Simulation summary

Crystal; Symmetry; System; observed; Method; Remark; Result
ZnMgO2; Pmn21, No. 31; -; -; GGA-PBEsol; -; "lattice constant a 3.269 Å; lattice constant b 5.607 Å; lattice constant c 5.175 Å; density 4.260 g/cm³; mean distance to the nearest neighbour 1.969 Å; shortest distance between two atoms 1.967 Å"
Zn3SeTe2; P3m1, No. 156; Va_Zn^× center (site 4 of 6), periodic cell with 36 atoms; -; r²SCAN; -; "computed widest gap near the Fermi level 0.989 eV; computed gap between filled and empty levels 0.000 eV"
vanadium dioxide (VO2); -; thin film exposing the (100) face, t ≈ 11 Å, outermost O atoms replaced with Se; -; GGA-PBE; -; "density of states within about 0.2 eV of the Fermi level 0.456 states/eV per atom; spin polarisation near the Fermi level 83.27 %; largest spin moment on one atom 1.327 μB"
SnSi3O8; Cmmm, No. 65; Va_Si^× center (site 1 of 2), periodic cell with 24 atoms; -; LDA; doubtful: the moment doesn't fit the electron count, so bands are partly filled on this k-mesh; "computed widest gap near the Fermi level 3.460 eV; computed gap between filled and empty levels 0.000 eV"
Al2Ga3InN6; P3m1, No. 156; Va_Al^× center (site 1 of 2), 36 atoms per supercell, pure elements as reference; -; PET-OMat-S (machine-learned potential); -; formation energy 8.4 eV
Cr2SbTe; P-6m2, No. 187; (11-20)-oriented surface, 8.0 Å thick layer; -; GGA-PBEsol; -; "mean distance to the nearest neighbour 2.660 Å; distance between the film's outermost nuclei 6.395 Å; shortest distance between two atoms 2.628 Å"
GaIn5Se6; Cm, No. 8; -; -; r2SCAN+D3(BJ); -; volume 29 Å³ per atom
zinc-blende gallium arsenide; -; Si_As center, 6.25% Si substitution; -; r²SCAN; -; "lattice constant a 5.662 Å; mean distance from the doped site to its 4 nearest neighbours 2.383 Å; change in volume per atom -0.280 %"
Al2In3AsSb4; Cm, No. 8; Pb_In center (site 2 of 3), substituted fraction x = 1/9; -; MACE-MPA-0 (machine-learned potential); -; substitution energy 0.7 eV
AlGa2BN2P2; Pm, No. 6; -; -; r²SCAN; doubtful; electron effective mass 0.36 electron masses
Pd3TaTi2SiGe2; Pm, No. 6; -; -; LAK; -; density of states within about 0.4 eV of the Fermi level 0.497 states/eV per atom
BiCo4Zr4Sb3; P-43m, No. 215; Va_Zr^× center (site 1 of 2), periodic cell with 24 atoms; -; GGA-PBE; -; "mean outward shift of the defect site's first shell of neighbours 0.013 Å; largest shift of a host atom 0.082 Å"
WZ indium phosphide; -; -; InP (P63mc): band gap = 1.42 eV (nanostructure, 300 K, photoluminescence); PBEsol+D3(BJ); -; computed band gap 0.4 eV
beta-Sn; I41/amd; (110) surface, 10.3 Å film; Sn (I41/amd): mean surface energy = 0.685 J/m² (solid-vapour, at the melting point); GGA-PBEsol; -; surface energy 0.6 J/m²
NiCo; R-3m, No. 166; (10-10)-oriented surface, 3.5 Å thick layer; -; GGA-PBEsol; -; "density of states within about 0.2 eV of the Fermi level 1.398 states/eV per atom; spin polarisation near the Fermi level -76.97 %; largest spin moment on one atom 1.847 μB"
Sn3Se4S2; -; isolated sheet; -; HSE03; -; ionization energy 6.6 eV
FeZr2; I4/mcm, No. 140; (101)-oriented surface, 4.2 Å thick layer; -; LDA; -; work function 3.8 eV
AlIn4P5; I-4, No. 82; (100)-oriented surface, 13.9 Å thick layer; -; PBE+D3(BJ); doubtful: it includes the strain energy of another functional's geometry; surface energy 1.1 J/m²
zinc-blende ZnSe; F-43m, No. 216; (110)-oriented surface, 12.2 Å thick layer; surface energy = 0.6 J/m² ((110) face, fracture energy, fracture experiments); r²SCAN; doubtful: it includes the strain energy of another functional's geometry; surface energy 0.4 J/m²
Ir3WO8; Immm, No. 71; Va_Ir^× center (site 1 of 2), periodic cell with 24 atoms; -; GGA-PBE; -; "mean outward shift of the defect site's first shell of neighbours 0.133 Å; largest shift of a host atom 0.172 Å"
ZnMg5O6; C2/m, No. 12; F_O center (next to 5 Mg and 1 Zn), substituted fraction x = 1/12; -; GGA-PBEsol; doubtful: it includes the strain energy of another functional's geometry; substitution energy 1.9 eV
TiHfCd2O6; R3, No. 146; -; -; GGA-PBEsol; -; "mean electronic relative permittivity 5.869; long-wavelength refractive index (mean over directions) 2.423; birefringence (extraordinary less ordinary index) -0.081"
Sn4SiGe3; P3m1, No. 156; B_Si center, (0001) biaxial strain ε∥ = +3% (ordered-cell indexing), 1 of 4 sublattice sites; -; r²SCAN; -; density of states within about 0.4 eV of the Fermi level 0.131 states/eV per atom
AlVLi2O4; Pmmn, No. 59; (100)-oriented surface, 4.0 Å thick layer; -; GGA-PBEsol; -; electron affinity 2.2 eV